[r2SCAN] monoclinic Hf₃Co₄Ge₂Si₂ [C2/m], substitutional yttrium on the hafnium site (6-fold site), sublattice concentration 1/9: DOS within ~0.4 eV of E_F = 0.603 states/eV per atom
[HISS] tetragonal Mn₄Fe₂PtNi₃ [P4mm]: computed bandgap = 0.00 eV
[OFR2] Ti3WMo2B4 [Amm2]: DOS within ~0.4 eV of E_F = 0.367 states/eV per atom
[r2SCAN] tetragonal Sr₂CuFeO₃S(100) surface [P4/nmm], 7.7 Å slab (remark: doubtful: a reported test of magnetic order or of stability may not show what is said of it): computed bandgap = 0.15 eV
[SevenNet-0 (machine-learned potential)] monoclinic Hf₅ZrCO₂ [Cm]: formation energy per atom = -1.36 eV per atom
[r2SCAN] beta-RbCrCl₃(100) surface, 12.0 Å slab (remark: not the ground state): net magnetic moment μ = 0.80 μB/atom
[PBEsol] monoclinic CuCd₂InSe₄(010) surface [Cm], 6.3 Å slab: surface energy per unit area = 0.37 J m⁻²
[r²SCAN+rVV10] Fe3O4 [Amm2], Sc substituting for Fe (site 1 of 2), 1 in 18: DOS within ~0.4 eV of E_F = 0.235 states/eV per atom, near-E_F spin polarization = -14.29 %, total spin moment m_s of the cell = 5.011 Bohr magnetons, maximum site-projected spin moment = 3.894 Bohr magnetons
[rVV10] HfSnPtSe6 [Cm] (remark: without LO-TO splitting): highest-frequency Γ mode without LO–TO splitting = 227 cm-1
[r²SCAN+rVV10] Sc2GeS [R-3m], N substituting for S, 1 in 7: DOS within ~0.4 eV of E_F = 0.341 states/eV per atom
[r2SCAN] Ti₂SiAsTe₂, ultrathin sheet: WF = 4.82 eV
[r2SCAN] orthorhombic AgInSe₂(010) surface, 4.3 Å slab: IP = 5.79 eV
[HSE06] Zr4VC2N3 [Imm2], neutral C vacancy (site 1 of 2), 30-atom cell, from the pure elements (remark: doubtful: it includes the strain energy of another functional's geometry): ΔE_f = 0.78 eV
[LDA] tetragonal Ti₄IrAu(110) surface [P4/mmm], 6.4 Å slab (remark: doubtful: it includes the strain energy of another functional's geometry): surface energy per unit area = 2.55 J m⁻²
[DD-RSH-CAM] rhombohedral LaGaO₃ [R3̄c]: computed maximum bandgap in the neighbourhood of the Fermi energy = 6.748 eV, computed electronic gap between occupied and empty levels = 6.748 eV [expt.: LaGaO3 (Pnma): band gap 4.4 eV]
[r2SCAN] Hf4Ir4Co2Ni2Al3Ga [Fmm2] (remark: doubtful: it includes the strain energy of another functional's geometry): formation energy per atom = -0.85 eV per atom